DFT results

Crystal, Space group, System, Functional, Remark, Result, measured
Sn2Cr3Te8, C2/m, -, r²SCAN, -, density of states within about 0.4 eV of the Fermi energy 0.386 states/eV per atom; DOS spin polarization near EF 12.57 %; maximum site-projected spin moment 3.245 μB, -
CdMgSTe, I-4m2, at 6 GPa, HSE, -, calculated band-gap energy 0.00 eV, -
ordered PtSe1.2Te0.8, P-3m1, "+1.5% strain along the [1-100] axis, no transverse cell relaxation", HSE06+D3(BJ), -, density of states within about 0.4 eV of the Fermi energy 0.277 states/eV per atom, -
ordered CdSe0.5S0.25Te0.25, P1, "ordered, space group P1, 60% unlike pairs", Stillinger-Weber (force field), -, V/N 28.4 Å3/atom, -
Pb7SSe5Te, R3m, "+3% strain along the [0001] axis, no transverse cell relaxation", GGA-PBEsol, -, strain-induced change in total energy 5.835 meV atom⁻¹; longitudinal stress in uniaxial tension (+) or compression (−) 2.191 GPa, -
Lu3CAs, Cmcm, -, PET-OMat-S (machine-learned potential), -, lowest zone-center optical phonon frequency (negative if imaginary) 58.62 1/cm, -
TlSe-type In0.5Ga0.5Se, -, initial space group I4cm, LDA, doubtful: it includes the strain energy of another functional's geometry, formation energy from the elements -0.48 eV/atom, -
ordered Sr2AsCl0.5Br0.5, P-1, ordered variant in P-1, MACE-MPA-0 (machine-learned potential), -, isotropic shear modulus μ (Hill approximation) 16.08 GPa; isotropic Young's modulus in the Voigt–Reuss–Hill (VRH) scheme 40.62 GPa; Γ-point frequency of the computational cell's topmost phonon branch 180.4 1/cm; energy relative to the ordered P2/m structure -0.274 meV atom⁻¹; Poisson's ratio (Voigt–Reuss–Hill average) 0.263; longitudinal sound velocity vl (polycrystalline) 3.597 km/s, -
ThZrTiO6, Cm, uniaxially strained by +0.8% along [100], MACE-MPA-0 (machine-learned potential), -, strain-induced change in total energy 0.374 meV atom⁻¹; longitudinal stress in uniaxial tension (+) or compression (−) 1.080 GPa, -
ordered W0.5Mo0.5Ru, P4/mmm, -, r²SCAN, -, calculated band-gap energy 0.00 eV, -
Pb4MnSe2Te3, I4mm, "biaxial ε∥ = -1.2%, (001) plane", HSE, not the ground state, lattice constant a 4.398 angstrom; unit cell dimension c 31.38 angstrom; mass density 7.794 g/cm3; average nearest-neighbor distance 2.980 angstrom; d_min(Mn–first shell) 2.657 angstrom; maximum distance from Mn to its first-shell neighbors 3.119 angstrom, -
Ta7Co, Pm-3, "biaxial ε∥ = +1.5%, (001) plane", GGA-PBEsol, -, V/N 17.3 Å3/atom, -
Co3Zn2B2, Cmmm, in the ferromagnetic phase, HSE, doubtful: the cell isn't fully relaxed, V/N 10.3 Å3/atom, -
Sc3Ge4, Cmcm, -, GGA-PBEsol, -, density of states within about 0.4 eV of the Fermi energy 0.364 states/eV per atom, -
ordered Cd0.25Hg0.25Zn0.5S, Pm, -, Stillinger-Weber (force field), -, isotropic shear modulus μ (Hill approximation) 27.58 GPa; isotropic Young's modulus in the Voigt–Reuss–Hill (VRH) scheme 73.40 GPa; Poisson's ratio (Voigt–Reuss–Hill average) 0.331; longitudinal sound velocity vl (polycrystalline) 4.521 km/s; aggregate shear-wave velocity VS 2.275 km/s; elastic Debye temperature θD 269.9 K, -
Mn2Fe5Ni3, P2/m, -, MACE-MPA-0 (machine-learned potential), -, B0 157 GPa, -
SnZrBr6, C2/m, -, LDA, -, V/N 30.5 Å3/atom, -
Ca4TeSF4, Cmmm, uniaxially strained by -1.2% along [010], HSE, -, calculated band-gap energy 3.32 eV, -
SrAgAl3Ga3, P4mm, "-1.5% (100) biaxial strain, out-of-plane dimension fixed", r²SCAN, -, average nearest-neighbor distance 2.660 angstrom; d_min(Ag–first shell) 2.583 angstrom; maximum distance from Ag to its first-shell neighbors 2.651 angstrom, -
Mg2PbF6, P-31m, -, GLLB-SC, -, calculated direct band gap 8.702 eV, -
D03 Ni3Sn, -, -, r²SCAN, -, mass density 9.680 g/cm3; average nearest-neighbor distance 2.542 angstrom; lattice constant a 5.870 angstrom; mean Ni-site bond distance (CN = 8) 2.542 angstrom, a = 5.98 Å (diffraction)
ScFe3B2, P6/mmm, -, GGA-PBEsol, without LO-TO splitting, ω_max(Γ) 691 1/cm, -
TaMnIrNi, Pmmm, at the lattice parameters of VMnIrNi, HSE, -, calculated band-gap energy 0.00 eV, -
InSc3N3Sb, P3m1, -, rev-vdW-DF2, -, mass density 4.539 g/cm3; average nearest-neighbor distance 2.338 angstrom; lattice constant a 3.603 angstrom; unit cell dimension c 13.45 angstrom; mean distance between the Sc site and its first-shell neighbors 2.097 angstrom, -